compound  space group  case  experiment  theory  remark  result
Sn2InTe4  P2/m  -  -  HSE06  -  formation energy from the elements -0.22 eV/atom
ScInSe3  R3m  on the lattice of YInSe3  -  r2SCAN+D3(BJ)  -  C33 21.76 GPa; C44 9.42 GPa; νH 0.199
Ti2InAl  P4/mmm  (100) in-plane biaxial strain of +1.6%  -  LDA  -  electronic density of states near the Fermi level (within about 0.2 eV) 0.865 states/eV per atom; Fermi velocity averaged over the Fermi surface 3.042 10⁵ m/s; energy difference ΔE with respect to the unstrained lattice 6.103 meV/atom; mean biaxial stress (tension positive) 3.549 GPa
YbPd3B  Pm-3m  -  volume = 13.66 Å³/atom (diffraction)  PBEsol  doubtful  volume 14.9 Å3/atom
SnCo2SeS2  C2/m  -  -  PET-OMat-S (machine-learned potential)  without LO-TO splitting  highest Γ-point phonon frequency 337 cm-1
CSe2  P42/mnm  -  -  GW (G0W0 from HSE06)  -  calculated direct gap Eg,dir 4.536 eV
Mg4HgS5  R-3m  -  -  B3PW91  -  threshold energy for strong absorption (10 per micrometer) 3.916 eV; reflectance at 589 nm 18.33 %; RI at 589 nm 2.497; optical constant k at λ = 589 nm 0.000; RI at 193 nm 3.269; optical constant k at λ = 193 nm 0.924
Ge4S5Te3  P3m1  -  -  r2SCAN+D3(BJ)  -  electronic density of states near the Fermi level (within about 0.4 eV) 0.367 states/eV per atom
MnFe3Co2Pt4  Pmm2  -  -  HSE06  -  calculated band gap Eg 0.00 eV
BaSrCdLaTe4  Imma  Imma site ordering, fraction of unlike pairs = 100%  -  PBEsol  -  electronic density of states near the Fermi level (within about 0.4 eV) 0.528 states/eV per atom; Hill shear modulus 16.91 GPa; modulus of elasticity (Hill average) 44.62 GPa; configurational energy (P2/m ordering taken as zero) 10.52 meV/atom; νH 0.319; longitudinal acoustic velocity (polycrystalline average) 3.261 km s⁻¹
ReTe2Cl12  P-1  +2.4% [001] uniaxial strain, lateral dimensions fixed  -  LDA  -  largest local spin magnetic moment μ_spin 1.936 μ_B
Ag2ZnSiSSe3  Cm  -  -  PBEsol  doubtful  direction-averaged hole mass mh (harmonic mean) 0.696 mₑ
HfWO5  C2/m  +1% [001] uniaxial strain, lateral dimensions fixed  -  AM05  -  direction-averaged hole mass mh (harmonic mean) 2.167 mₑ; energy difference ΔE with respect to the unstrained lattice 1.490 meV/atom; uniaxial normal stress (compression negative) 3.386 GPa
Y2PtZn  P4/mmm  -  -  r²SCAN  -  electronic density of states near the Fermi level (within about 0.2 eV) 0.529 states/eV per atom; Fermi velocity averaged over the Fermi surface 5.145 10⁵ m/s; Hill shear modulus 39.16 GPa; modulus of elasticity (Hill average) 101.8 GPa; C11 141.5 GPa; C12 66.95 GPa
La2NiHfO6  R-3  -  -  HSEsol  not the ground state  largest local spin magnetic moment μ_spin 1.740 μ_B
TaNbN2  Cm  at 6 GPa  -  r²SCAN  -  maximum first-shell N–neighbour separation r_max 2.122 Å; ΔV/V0 -2.351 %
AgSi2Bi2As  Cc  -  -  r²SCAN  -  formation energy from the elements 0.28 eV/atom
Ir3RuS8  R-3  -  -  r²SCAN  -  volume 15.4 Å3/atom
Co3Pt2Fe3  R-3m  -  -  r²SCAN  -  lattice parameter a 4.162 Å; c 20.42 Å; theoretical density 11.95 g/cm3; average nearest-neighbor distance 2.530 Å
Nb4Mo3Co2  P-3m1  -  -  PET-OMat-S (machine-learned potential)  -  lowest optical-branch frequency at the BZ center (negative for an imaginary mode) 104.7 cm-1
CdZnGeSe4  I-4  under biaxial strain of -4.5% in the (001) plane, other dimensions fixed  -  PBEsol+D3  -  calculated band gap Eg 0.96 eV
LaMnTiGe2  I-4m2  -  -  MS-PBEl  doubtful  electronic density of states near the Fermi level (within about 0.2 eV) 0.621 states/eV per atom; spin polarisation near the Fermi level -37.68 %; largest local spin magnetic moment μ_spin 3.059 μ_B
Co6PtGe4  P3m1  (0001) in-plane biaxial strain of +3%  -  r²SCAN  doubtful: this method may have relaxed the cell to another structure than the given one  electronic density of states near the Fermi level (within about 0.4 eV) 0.547 states/eV per atom; spin polarisation near the Fermi level -33.12 %; largest local spin magnetic moment μ_spin 1.988 μ_B; energy difference ΔE with respect to the unstrained lattice -2.017 meV/atom; mean biaxial stress (tension positive) 3.881 GPa
InGaAl2P2SbAs  Cm  -1% biaxial strain in the (010) plane  -  r²SCAN  -  energy difference ΔE with respect to the unstrained lattice 2.337 meV/atom; mean biaxial stress (tension positive) -1.503 GPa
Mg3Hg2Se2Te3  Imm2  -  -  r²SCAN  -  bulk elastic modulus 42 GPa
willemite-II Si3N4  I-43d  +1.5% biaxial strain in the (001) plane  unstrained Si3N4 (phase not stated): static permittivity = 7 (microwave)  PBEsol  -  static relative permittivity 9.6
Ag3BiO4  P-43m  -  -  AM05  -  formation energy from the elements -0.20 eV/atom
HfZrW2C4  P2/m  -  -  r2SCAN+SOC  -  formation energy from the elements -0.53 eV/atom
MoClI3  P6_3mc  with the lattice vectors of HfClI3  -  HSE06+D3  -  magnetic moment 0.40 μ_B/atom
Pd3Cu2In2  R-3m  -  -  r²SCAN  -  lattice parameter a 4.474 Å; c 19.14 Å; theoretical density 10.15 g/cm3; average nearest-neighbor distance 2.601 Å; shortest bond length from In to its first coordination sphere 2.627 Å; maximum first-shell In–neighbour separation r_max 3.329 Å
orthorhombic copper germanide  -  -  -  PET-MAD-S 1.6 (machine-learned potential)  -  volume 12.3 Å3/atom
Mg2Si3  Pnnm  -  -  PBEsol  -  formation energy from the elements 0.23 eV/atom